DFT results

| Compound | Symmetry | Case | Functional | Remark | Result | experiment |
|---|---|---|---|---|---|---|
| cubic Co3O4 | - | - | PBE | not the ground state | largest spin moment on one atom 2.410 μB | ordered moment 3.4 μB (spinel, for Co, neutron diffraction) |
| zinc-blende InAs | F-43m | -3% biaxial strain in the (001) plane, other dimensions held | SevenNet-l3i5+D3(BJ) (machine-learned potential) | - | energy relative to the unstrained cell 20.37 meV/atom; mean in-plane stress, positive in tension -4.061 GPa | - |
| NiCu3 | Cmmm | - | r²SCAN | doubtful: it includes the strain energy of another functional's geometry | formation energy 0.06 eV/atom | - |
| ordered Sn0.25Si0.25Ge0.5 | P-4m2 | - | r²SCAN | - | volume 24.8 Å³/atom | - |
| fcc Ta | - | - | MACE-MPA-0 (machine-learned potential) | - | energy relative to the P42/mnm structure 224.9 meV/atom | - |
| ordered MgS0.5Se0.5 | P4/mmm | uniaxially strained by +1.5% along [110], zero transverse strain | PBEsol | - | mean electron effective mass 0.31 m_e | - |
| ZnNiB | Pmn21 | - | SevenNet-l3i5 (machine-learned potential) | - | lowest optical phonon at the zone centre (negative if imaginary) 95.24 cm⁻¹ | - |
| CsCl-type MgAg | - | (001) biaxial strain, ε_∥ = +3%, ε_⊥ = 0 | EAM (force field) | - | energy relative to the unstrained cell 15.02 meV/atom; mean in-plane stress, positive in tension 3.759 GPa | - |
| ordered Sn0.125Si0.875C | R3m | - | r²SCAN | - | lattice constant a 3.139 Å; lattice constant c 61.89 Å; density 3.880 g/cm³; mean distance to the nearest neighbour 1.893 Å | - |
| SiC7 | P-43m | +0.8% biaxial strain in the (001) plane | GFN1-xTB (tight binding) | - | volume 7.0 Å³/atom | - |
| Mg3CdZn4O8 | Pm | uniaxially strained by +2% along [001], zero transverse strain | r2SCANh | - | computed smallest direct gap 2.169 eV | - |
| LuLa4Sc3Si4 | C2/m | [001] axis strained uniaxially by +1% | r²SCAN | - | density of states within about 0.4 eV of the Fermi level 0.979 states/eV per atom | - |
| rock-salt LaS | - | - | LDA | - | volume 24.0 Å³/atom | volume 24.24 Å³/atom (diffraction) |
| MgPbO2 | P4mm | - | HSE06@PBE | - | computed band gap 2.62 eV | - |
| PbGe | F-43m | at 4.5 GPa | PBE | - | density of states at the Fermi level 0.147 states/eV per atom | - |
| Mn2AuAl | Pmmm | +0.75% (001) biaxial strain | r²SCAN | - | computed band gap 0.00 eV | - |